According to HSE06, Na2MoBr6 (space group R-3) (remark: doubtful) has a computed band gap of 1.12 eV.

At the r²SCAN level, Li1 Pt1 Sc1 Si1 (space group F-43m, no. 216) (+2% equibiaxial strain in (001), other strain components zero) shows a computed band gap of 1.25 eV.

According to vdW-DF, Y2Ga2AlAs5 (space group R3m) has a computed band gap of 0.68 eV.

At the HSE06 level, Ge1 Pd1 Si1 Ti1 (space group Pmn21, no. 31) shows a computed band gap of 0.00 eV.

At the HSE06 level, Mg1 Se1 Te2 Zn2 (space group P3m1, no. 156) (in the CdZn2SeTe2 lattice) shows a computed band gap of 1.66 eV.

At the DD-r2SCANH level, Ba3 O7 Ti2 (space group I4/mmm, no. 139) shows a computed band gap of 3.82 eV.

At the LC-ωPBE level, Cl1 Sc1 Se1 (space group Pmmn, no. 59) shows a computed band gap of 7.02 eV.

At the HISS level, Li1 Na3 O6 Sn2 (space group P1, no. 1) shows a computed band gap of 4.73 eV.

At the r²SCAN level, TaNb5Mo4Rh2 (space group I4/mmm) shows a computed band gap of 0.00 eV.

At the HSE06 level, Cd1 O5 Si1 Sn1 (space group C2/c, no. 15) (-1.6% uniaxial strain parallel to [001]) shows a computed band gap of 4.25 eV.

According to HSE06+D3(BJ), Mo2 S3 Se1 (space group Pm, no. 6) has a computed band gap of 1.18 eV. In the lab, Mo2 S3 Se1 (alloy, P63/mmc) shows an optical gap of 1.79 eV (1 layer, photoluminescence).

According to PBEsol, Mn5 Os1 V4 (space group Cmmm, no. 65) has a computed band gap of 0.00 eV.

According to HSE06, As1 B2 P1 (space group P-4m2, no. 115) (+4.5% shear deformation between [100] and [001]) has a computed band gap of 1.45 eV.

According to TPSS, B4 N1 P2 Sb1 (space group P-4m2, no. 115) has a computed band gap of 0.00 eV.

According to LC-ωPBE, double perovskite Sr2AlNbO6 (under biaxial strain of +2% in the (111) plane) has a computed band gap of 9.91 eV.

According to HSE06@PBE, Al2 Ga1 P3 (space group P3m1, no. 156) (+1% uniaxial strain parallel to [0001]) has a computed band gap of 2.23 eV.